Calculated properties

Within optB88-vdW, AlZnNi4Hf2 in P-3m1 is found to have a D(E) averaged from about 0.2 eV below to about 0.2 eV above EF of 0.651 states/eV per atom. In the lab, Mn3Ge (hexagonal, breathing kagome, P63/mmc) at ambient pressure shows an ordered moment of 2.2 μB (for Mn, 10 K, polarized neutron diffraction). Mn3Ge in P63/mmc (under 4 GPa pressure) was studied in PBEsol, where its D(E) averaged from about 0.2 eV below to about 0.2 eV above EF equals 1.286 states/eV per atom, its spin polarisation of the electronic states near the Fermi level equals 54.51 % and its maximum local spin moment equals 1.416 μ_B. HgRh3La2 in R-3m was studied in r2SCAN, where its D(E) averaged from about 0.2 eV below to about 0.2 eV above EF equals 0.645 states/eV per atom, its isotropic shear modulus μ (Hill approximation) equals 35.52 GPa, its VRH-averaged elastic modulus E equals 97.05 GPa, its elastic tensor component C11 equals 169.8 GPa, its elastic tensor component C12 equals 69.39 GPa and its elastic tensor component C13 equals 106.3 GPa. Within r2SCAN, Co4PtNi5 in C2/m is found to have a D(E) averaged from about 0.2 eV below to about 0.2 eV above EF of 0.851 states/eV per atom, a spin polarisation of the electronic states near the Fermi level of -68.69 % and a maximum local spin moment of 1.969 μ_B. Within LDA (VWN), SbPTe in P4/nmm (remark: doubtful) is found to have a D(E) averaged from about 0.2 eV below to about 0.2 eV above EF of 0.598 states/eV per atom. Within PBEsol, Mn2Ho in Fd-3m is found to have a D(E) averaged from about 0.2 eV below to about 0.2 eV above EF of 5.003 states/eV per atom and a spin polarisation of the electronic states near the Fermi level of -81.46 %. 1T-VS2 in P-3m1 (under 1.5 GPa pressure) was studied in rev-vdW-DF2, where its D(E) averaged from about 0.2 eV below to about 0.2 eV above EF equals 0.708 states/eV per atom and its mean Fermi velocity ⟨vF⟩ equals 3.281 10⁵ m/s. La3ZnN in P4/mmm was studied in LDA, where its D(E) averaged from about 0.2 eV below to about 0.2 eV above EF equals 0.870 states/eV per atom. Within r2SCAN, Pt2Ni3Co5 in Amm2 is found to have a D(E) averaged from about 0.2 eV below to about 0.2 eV above EF of 0.897 states/eV per atom, a spin polarisation of the electronic states near the Fermi level of -67.62 % and a maximum local spin moment of 2.012 μ_B. Within rev-vdW-DF2, A7 P in R-3m (-0.5% [1-100] uniaxial strain) is found to have a D(E) averaged from about 0.2 eV below to about 0.2 eV above EF of 0.148 states/eV per atom, a strain energy per atom of 0.153 meV atom⁻¹ and a uniaxial stress (tension positive) of -0.529 GPa. CoSrSb in P63/mmc (lattice parameters set to SrPdSb values) was studied in PBEsol+SOC, where its D(E) averaged from about 0.2 eV below to about 0.2 eV above EF equals 1.630 states/eV per atom, its maximum local spin moment equals 1.285 μ_B and its maximum absolute local orbital moment equals 0.198 μ_B. IrSrGe3 in I4mm (-0.75% [110] uniaxial strain) was studied in PBEsol, where its D(E) averaged from about 0.2 eV below to about 0.2 eV above EF equals 0.336 states/eV per atom, its strain energy per atom equals 0.408 meV atom⁻¹ and its uniaxial stress (tension positive) equals -0.851 GPa. Ag3Nb in P4/nmm (-1% [001] uniaxial strain) was studied in PBEsol, where its D(E) averaged from about 0.2 eV below to about 0.2 eV above EF equals 0.441 states/eV per atom, its strain energy per atom equals 0.659 meV atom⁻¹ and its uniaxial stress (tension positive) equals -1.147 GPa. Within r2SCAN, Ga2ZnCuSc4 in R-3m is found to have a D(E) averaged from about 0.2 eV below to about 0.2 eV above EF of 0.655 states/eV per atom. Within PBEsol+SOC, Np2KSe6 in Immm (remark: doubtful: the average over energy may be far from the value at the Fermi level itself, and can even change the other way) is found to have a D(E) averaged from about 0.2 eV below to about 0.2 eV above EF of 1.514 states/eV per atom. NiFe3 in P2/m (-1% [100] uniaxial strain) was studied in MS1, where its D(E) averaged from about 0.2 eV below to about 0.2 eV above EF equals 0.655 states/eV per atom, its mean Fermi velocity ⟨vF⟩ equals 3.808 10⁵ m/s, its spin polarisation of the electronic states near the Fermi level equals -47.34 % and its maximum local spin moment equals 2.614 μ_B.